At the r²SCAN+D3(BJ)-ATM level, trigonal MgZnO2 in P-3m1 shows a V/N of 9 Å³/atom. According to PBEsol, trigonal CsRbCl2 in P-3m1 ((0001) plane strained biaxially by +3%, remaining dimensions unchanged) has an average nearest-neighbor distance of 3.397 angstrom, a d_min(Rb–first shell) of 3.367 angstrom and a maximum distance from Rb to its first-shell neighbors of 3.367 angstrom. At the PBE level, trigonal Al3P2As in P3m1 (under uniaxial strain of -1% in the [0001] direction) (remark: without LO-TO splitting) shows a top zone-centre optical mode of 459 cm-1. According to PBEsol, tetragonal InGa2As3 in I-4m2 ((001) biaxial strain, ε = +1.2%) has a lowest q = 0 optical phonon frequency ν_opt (minus sign if imaginary) of 54.75 cm-1. According to rigid-ion Morse (force field), trigonal MgZn4O5 in P3m1 ((0001) biaxial strain, ε = -0.5%) has an energy difference ΔE with respect to the unstrained lattice of 0.328 meV/atom and a half-trace of the in-plane stress tensor (compression negative) of -0.910 GPa. At the PBE level, monoclinic Ga6Al2NP7 in Pm ((100) plane strained biaxially by +1.6%, remaining dimensions unchanged) shows a conduction-band effective mass of 0.12 m_e. At the r2SCAN level, tetragonal BaSnO2 in P4mm ((001) biaxial strain, ε = -1.5%) shows a V/N of 19 Å³/atom. At the PBE level, monoclinic HfTi3Si2Ge2 in Pm (-3.6% axial strain along [100] at fixed cross-section) shows a DOS within ~0.2 eV of E_F of 0.280 states/eV per atom, an energy difference ΔE with respect to the unstrained lattice of 19.44 meV/atom and a uniaxial stress (+ tensile, − compressive) of -10.98 GPa. According to PET-OMAD-S (machine-learned potential), YSc5N6 in P2/m has a polycrystalline shear modulus in the Voigt-Reuss-Hill approximation of 152.2 GPa, a VRH Young's modulus of 361.8 GPa, a Poisson's ratio (Voigt–Reuss–Hill average) of 0.188, a v_L (polycrystal) of 9.170 km s⁻¹, a shear sound speed (polycrystalline) of 5.682 km s⁻¹ and a Θ_D (elastic) of 822.2 K. At the LDA level, a two-dimensional (2D) nanosheet of W2S3Se (uniaxially strained by +3% along a shortest lattice vector, transverse dimensions unchanged) shows a conduction-band effective mass of 0.30 m_e. At the PBEsol level, trigonal Al3As2Sb in P3m1 (under uniaxial strain of +0.75% in the [0001] direction) shows a mean ε_trans of -0.163 %. According to rev-vdW-DF2, hexagonal NbPI in P-6m2 has a cell length a of 3.720 angstrom, a cell parameter along the c axis of 12.64 angstrom, a theoretical density of 5.500 g/cm^3, an average nearest-neighbor distance of 2.654 angstrom, a d_min(I–first shell) of 2.887 angstrom and a maximum distance from I to its first-shell neighbors of 2.887 angstrom. At the PBEsol level, α-CuInSe2 ((001) biaxial strain, ε = -0.75%) shows a lattice strain perpendicular to the (001) planes of 0.989 %. At the PET-OMat-S (machine-learned potential) level, monoclinic Hf6TaB7 in C2/m shows a polycrystalline shear modulus in the Voigt-Reuss-Hill approximation of 79.35 GPa and a VRH Young's modulus of 205.8 GPa. At the r2SCAN level, orthorhombic Ba2SrHfTi2O9 in Cmmm ((001) biaxial strain, ε = +2%) shows a maximum distance from Sr to its first-shell neighbors of 2.905 angstrom and a lattice strain perpendicular to the (001) planes of -1.148 %. At the r2SCAN level, 4H-Ag in P63/mmc shows a stiffness matrix element C13 of 75.72 GPa, a stiffness matrix element C33 of 168.9 GPa, a stiffness matrix element C44 of 27.87 GPa, a Poisson's ratio (Voigt–Reuss–Hill average) of 0.371, a v_L (polycrystal) of 3.717 km s⁻¹ and a shear sound speed (polycrystalline) of 1.683 km s⁻¹. When Ag (Fm-3m) is measured, the longitudinal speed of sound is 3650 m/s (298 K) and the transverse speed of sound is 1.59 km/s (293 K, isotropic solid). When Ag (fcc, Fm-3m) is measured, the Poisson's ratio is 0.37 (annealed). According to PET-OMAD-S (machine-learned potential), orthorhombic Sb2WO6 in Aea2 has a polycrystalline shear modulus in the Voigt-Reuss-Hill approximation of 37.25 GPa, a VRH Young's modulus of 95.81 GPa, a Poisson's ratio (Voigt–Reuss–Hill average) of 0.286, a v_L (polycrystal) of 4.169 km s⁻¹, a shear sound speed (polycrystalline) of 2.282 km s⁻¹ and a Θ_D (elastic) of 318.2 K. According to PBE, orthorhombic Ca2CdGeO5 in Pmm2 (+1.5% shear deformation between [100] and [001]) has an average nearest-neighbor distance of 1.992 angstrom, a d_min(Cd–first shell) of 2.103 angstrom and a maximum distance from Cd to its first-shell neighbors of 2.163 angstrom. According to HSE06, a two-dimensional (2D) nanosheet of As3In2GaSe6Te3 has a calculated band gap of 1.0 eV. At the PBEsol level, cubic Cu2O in Pn-3m (under uniaxial strain of +1% in the [110] direction) shows a V/N of 13 Å³/atom. In the lab, unstrained Cu2O (Pn-3m) shows a volume of 12.97 Å³/atom (diffraction). According to MACE-MPA-0 (machine-learned potential), ZrTiO4 in P2/c (+2% biaxial strain in the (010) plane, other dimensions held) has an energy difference ΔE with respect to the unstrained lattice of 11.32 meV/atom and a half-trace of the in-plane stress tensor (compression negative) of 6.512 GPa. At the PET-MAD-S 1.6 (machine-learned potential) level, Mg5Cd3S8 in P222 shows a formation enthalpy of -1.4 eV per atom. At the r2SCAN level, monoclinic Hf2TiMoC4 in C2/m (under uniaxial strain of -1% in the [010] direction) shows a cell length a of 10.55 angstrom, a b of 3.138 angstrom, a cell parameter along the c axis of 5.500 angstrom, a theoretical density of 10.17 g/cm^3, an average nearest-neighbor distance of 2.213 angstrom and a d_min(Ti–first shell) of 2.195 angstrom. At the HSE06@PBE level, orthorhombic SrHgPBr in Pmm2 shows a calculated band gap of 0.9 eV.